Simulation summary

| Compound | Symmetry | measured | Theory | Enthalpy of formation [eV/atom] |
|---|---|---|---|---|
| ZrTaMn | Imma | - | r2SCAN meta-GGA | -0.05 |
| KLiMgO2 | C2/m, monoclinic | - | r2SCAN meta-GGA | -2.13 |
| Nb7S8 | P3m1, trigonal | - | r2SCAN meta-GGA | -1.17 |
| Zn17Ga2 | R-3m | - | r2SCAN meta-GGA | 0.10 |
| nickel monoboride | Pnma, orthorhombic | NiB (Cmcm): formation enthalpy -46 kJ/mol (quoted from thermochemical reference data) | r2SCAN meta-GGA | -0.24 |
| Ni2CoBr6 | C2/m, monoclinic | - | r2SCAN+U+rVV10 | -0.67 |
| Y2Fe12P7 | P-6, hexagonal | - | r2SCAN meta-GGA | -0.56 |
| YNbFe10 | Pmmm, orthorhombic | - | r2SCAN meta-GGA | 0.10 |
| Sc4SiSb | C2/c, monoclinic | - | r2SCAN meta-GGA | -0.70 |
| La2Pd4GaSi3 | P-4m2, tetragonal | - | r2SCAN meta-GGA | -0.93 |
| Sc8Ag | I4/mmm | - | r2SCAN meta-GGA | 0.03 |
| DyErGeCl2 | P3m1 | - | r2SCAN+rVV10 | -1.95 |
| CrSbS2 | Pc, monoclinic | - | r2SCAN+rVV10 | -0.70 |
| CaCu3 | R-3m, rhombohedral | - | r2SCAN meta-GGA | -0.10 |
| Sr2CeCu2Se5 | C2/m | - | r2SCAN meta-GGA | -1.59 |
| MgPd3B | Cm | - | r2SCAN meta-GGA | -0.48 |
| V6CoRu | Pm-3 | - | r2SCAN meta-GGA | -0.22 |
| La2Pt8Si | Amm2, orthorhombic | - | r2SCAN meta-GGA | -1.03 |
| Ni4PdZn5 | P4/mmm, tetragonal | - | r2SCAN meta-GGA | -0.30 |
| Ni8Al2P | Immm, orthorhombic | - | r2SCAN meta-GGA | -0.40 |
| GaSnF5 | Immm, orthorhombic | - | r2SCAN meta-GGA | -2.62 |
| CaC2 | R-3m | CaC2 (C11, I4/mmm): formation enthalpy -59.8 kJ/mol, or -0.207 eV/atom (298 K) | r2SCAN meta-GGA | -0.09 |
| Sr7Bi3O2 | I4/mmm | - | r2SCAN+rVV10 | -1.72 |
| Ag2SnSbSe4 | I4/mmm, tetragonal | - | r2SCAN+rVV10 | -0.23 |